crystal	space group	case	theory	result	expt.
γ-titanium monoaluminide	P4/mmm	-	GGA-PBEsol	energy of formation -0.41 eV/atom	formation enthalpy = -72.7 kJ/mol, or -0.377 eV per atom
tetragonal Fe1 Mn4 Ni4 Pt1	P4mm	+1.6% (001) biaxial strain	HISS	computed band gap 0.00 eV	-